{"formula": "TiLa2SrO6", "sg": "R-3", "xc": "GGA-PBEsol", "bulk modulus B [GPa]": 104}
{"formula": "zinc-blende CdSe", "sg": "F-43m", "case": "+2.4% biaxial strain parallel to (110)", "xc": "mBEEF", "average electron effective mass [m_0]": 0.11, "lab value": "CdSe (F-43m): electron mass = 0.119 m_e (film, doped, 10.5 nm, 4.2 K, cyclotron resonance)"}
{"formula": "Li4BaSe3", "sg": "Cmcm", "xc": "MACE-MPA-0 (machine-learned potential)", "bulk modulus B [GPa]": 34}
{"formula": "Zr4Sr4O11", "sg": "Amm2", "xc": "MACE-MPA-0 (machine-learned potential)", "lowest zone-centre optic mode frequency (negative when imaginary) [cm⁻¹]": -50.59}
{"formula": "W6MoTa", "sg": "Cmmm", "xc": "PET-OMat-S (machine-learned potential)", "lowest zone-centre optic mode frequency (negative when imaginary) [cm⁻¹]": 129.7}
{"formula": "SnCdPb2Te4", "sg": "Imma", "case": "Imma ordered phase, 62% dissimilar pairs", "xc": "DFT-LDA", "remark": "doubtful", "density of states within about 0.4 eV of the Fermi energy [states/eV per atom]": 0.143}
{"formula": "Zr2Nb2AlGa", "sg": "P4mm", "xc": "MACE-MPA-0 (machine-learned potential)", "energy relative to the P4/nmm ordering [meV atom⁻¹]": -0.141}
{"formula": "Al3Ag3Ni", "sg": "R3m", "xc": "EAM (force field)", "volume per atom [Å³ per atom]": 16.1}
{"formula": "Zr2ScFe2Cu", "sg": "I4mm", "case": "+1.2% biaxial strain in the (110) plane", "xc": "GGA-PBEsol", "computed energy band gap [eV]": 0.00}
{"formula": "PtHf2S6", "sg": "P-3m1", "xc": "rev-vdW-DF2", "computed energy band gap [eV]": 0.64}
{"formula": "NiCo2Mo3", "sg": "P-6m2", "case": "in the unit cell of Mo3Ru2Ni", "xc": "vdW-DF-C09", "density of states within about 0.2 eV of the Fermi energy [states/eV per atom]": 1.147, "spin polarization near EF [%]": -8.54, "largest local magnetic moment (spin contribution) [μB]": 0.595}
{"formula": "Cd2Ag2La", "sg": "I4/mmm", "xc": "SG4", "volume per atom [Å³ per atom]": 23.3}
{"formula": "8H-SiC", "sg": "P6_3mc", "case": "(11-20) plane strained biaxially by -2.4%, remaining dimensions unchanged", "xc": "GFN1-xTB (tight binding)", "average electron effective mass [m_0]": 0.53, "lab value": "unstrained SiC (phase not stated): electron mass = 0.6 m_e (mean value)"}
{"formula": "Au2N4TeSe", "sg": "P-1", "case": "P-1 order with 67% unlike pairs", "xc": "HSE06+D3", "energy relative to the P1 ordering [meV atom⁻¹]": -3.114}
{"formula": "AlCu2Sc2", "sg": "Immm", "xc": "HSE", "volume per atom [Å³ per atom]": 17.5}
{"formula": "MnS6F2", "sg": "C2/m", "xc": "rev-vdW-DF2", "computed energy band gap [eV]": 1.04}
{"formula": "L10 PtNi", "sg": "P4/mmm", "case": "shear strain of +1.5% between the [001] and [100] directions", "xc": "r²SCAN+SOC", "magnetic moment [μ_B/atom]": 0.60, "lab value": "unstrained Ni0.5Pt0.5 (alloy, Fm-3m): saturation moment per atom = 0.22 μB (average moment per atom)"}
{"formula": "RhFe2Zr3", "sg": "P4/mmm", "xc": "DFT-LDA", "magnetic moment [μ_B/atom]": 0.10}
{"formula": "KSbI4", "sg": "C2/m", "xc": "PBEsol+D3", "heat of formation [eV atom⁻¹]": -1.26}
{"formula": "Al2Ta5C3", "sg": "R-3m", "xc": "PET-OMAD-S (machine-learned potential)", "volume per atom [Å³ per atom]": 13.5}
{"formula": "NiGe", "sg": "P2_13", "xc": "GGA-PBEsol", "heat of formation [eV atom⁻¹]": -0.24}
{"formula": "ZrHg2Sb", "sg": "I-4m2", "case": "-1.6% biaxial strain in the (001) plane", "xc": "r²SCAN", "volume per atom [Å³ per atom]": 22.1}
{"formula": "Sn4Ag3ZnBa2", "sg": "P-4m2", "xc": "PET-OMat-S (machine-learned potential)", "bulk modulus B [GPa]": 47}
{"formula": "hexagonal BN", "case": "+1.5% [1-100] uniaxial strain", "xc": "rev-vdW-DF2", "computed energy band gap [eV]": 3.42, "lab value": "unstrained BN (hexagonal, P63/mmc): band gap = 6.4 eV (approximate)"}